At the r2SCAN+U fit to orders, Monte Carlo level, MnFe2O4 (Imma) (transition: Curie) shows a Curie temperature TC by total-energy mapping of 785 K. Experimentally, MnFe2O4 (Fd-3m) has a Curie temperature of 300 °C, or 573 K (polycrystal).
According to r2SCAN+U fit to orders, Monte Carlo, Sr2MnUO6 (R-3) has a Curie temperature TC by total-energy mapping of 35 K.
At the r2SCAN+U fit to orders, Monte Carlo level, Li3FeO4 (I-42m) (transition: Curie) shows a Curie temperature TC by total-energy mapping of 72 K.
According to r2SCAN+U fit to orders, Monte Carlo, ilmenite-type MnNiO3 (R-3, #148) has a Curie temperature TC by total-energy mapping of 242 K. As measured, it has a Curie temperature of 437 K.
At the r2SCAN fit to orders, Monte Carlo level, monoclinic barium chromate(V) (Ba3Cr2O8) (C2, #5) (transition: Curie) shows a Curie temperature TC by total-energy mapping of 23 K.
According to r2SCAN+U fit to orders, Monte Carlo, triclinic lanthanum cobaltate (LaCoO3) (P-1, #2) (transition: Curie) has a Curie temperature TC by total-energy mapping of 321 K. When LaCoO3 (phase not stated) is measured, the Curie temperature is 24 K (film, epitaxially strained on LSAT(111), ferromagnetic or ferrimagnetic).
At the r2SCAN+U fit to orders, Monte Carlo level, orthorhombic F3Mn2O (Cmcm, #63) (transition: Curie) shows a Curie temperature TC by total-energy mapping of 155 K.
According to r2SCAN fit to orders, Monte Carlo, orthorhombic AgBrCr2Se3 (Ima2, #46) has a Curie temperature TC by total-energy mapping of 249 K.
At the r2SCAN+rVV10 fit to orders, Monte Carlo level, orthorhombic potassium tetrachlorochromate(II) (K2CrCl4) (Cmce, #64) shows a Curie temperature TC by total-energy mapping of 235 K.
At the r2SCAN+U fit to orders, Monte Carlo level, Ni2FeSbO6 (R3) (transition: Curie) shows a Curie temperature TC by total-energy mapping of 178 K.
According to r2SCAN+U fit to orders, Monte Carlo, rhombohedral lanthanum cobalt manganese oxide (transition: Curie) has a Curie temperature TC by total-energy mapping of 241 K. Measurements on La2CoMnO6 (P21/c) find a Curie temperature of 225 K (roughly).
At the r2SCAN+U fit to orders, Monte Carlo level, rhombohedral CrF6KPd (R3, #146) shows a Curie temperature TC by total-energy mapping of 149 K.
At the r2SCAN+U fit to orders, Monte Carlo level, spinel cobalt ferrite (transition: Curie) shows a Curie temperature TC by total-energy mapping of 283 K. Experimentally, it has a Curie temperature of 487 °C (spinel, powder, fine-grained, crystallites about 60 nm).
At the r2SCAN+U fit to orders, Monte Carlo level, triclinic CoCrF6 (P-1, #2) (transition: Curie) shows a Curie temperature TC by total-energy mapping of 196 K.
At the r2SCAN+rVV10 fit to orders, Monte Carlo level, spinel CdCr2S4 (Fd-3m) (transition: Curie) shows a Curie temperature TC by total-energy mapping of 123 K. When CdCr2S4 (Fd-3m) is measured, the Curie temperature is 84.6 K (from magnetisation and susceptibility, on a single crystal).
At the r2SCAN fit to orders, Monte Carlo level, monoclinic Fe3O8Sr3 (Cm, #8) (transition: Curie) shows a Curie temperature TC by total-energy mapping of 567 K.
According to r2SCAN+U fit to orders, Monte Carlo, rhombohedral double perovskite lanthanum nickel manganese oxide (transition: Curie) has a Curie temperature TC by total-energy mapping of 260 K. As measured, La2NiMnO6 (B-site ordered perovskite) has a Curie temperature of 280 K.
According to r2SCAN fit to orders, Monte Carlo, AgInCr4Se8 (F-43m) has a Curie temperature TC by total-energy mapping of 191 K. Experimentally, Ag0.5In0.5Cr2Se4 (alloy) has a Curie temperature of 50 K.
At the r2SCAN+U fit to orders, Monte Carlo level, tetragonal F6MnNaRb2 (I4/mmm, #139) shows a Curie temperature TC by total-energy mapping of 1 K.
According to r2SCAN+U fit to orders, Monte Carlo, Co2Mn3F10 (C2/m) (transition: Curie) has a Curie temperature TC by total-energy mapping of 67 K.
According to r2SCAN+U fit to orders, Monte Carlo, rhombohedral nickel(III) fluoride (NiF3) (R-3, #148) has a Curie temperature TC by total-energy mapping of 84 K.
According to r2SCAN fit to orders, Monte Carlo, rhombohedral CrO6RuSr2 (R-3, #148) (transition: Curie) has a Curie temperature TC by total-energy mapping of 625 K.
At the r2SCAN+U fit to orders, Monte Carlo level, monoclinic CsFeO2 (Cc, #9) (transition: Curie) shows a Curie temperature TC by total-energy mapping of 860 K.
At the r2SCAN+U fit to orders, Monte Carlo level, trigonal F6TiV (P312, #149) shows a Curie temperature TC by total-energy mapping of 95 K.
At the r2SCAN+U fit to orders, Monte Carlo level, rhombohedral ferric fluoride (FeF3) (R32, #155) (transition: Curie) shows a Curie temperature TC by total-energy mapping of 365 K.
At the r2SCAN+rVV10 fit to orders, Monte Carlo level, rhombohedral Mn2NiO6Ti (R3, #146) (transition: Curie) shows a Curie temperature TC by total-energy mapping of 204 K.
At the r2SCAN+U fit to orders, Monte Carlo level, monoclinic CoFeO4Rb2 (Pc, #7) (transition: Curie) shows a Curie temperature TC by total-energy mapping of 792 K.
At the r2SCAN+U fit to orders, Monte Carlo level, monoclinic F6KMn (C2/m, #12) shows a Curie temperature TC by total-energy mapping of 28 K.
According to r2SCAN+U fit to orders, Monte Carlo, monoclinic manganese(IV) oxide (MnO2) (P2/m, #10) (transition: Curie) has a Curie temperature TC by total-energy mapping of 90 K.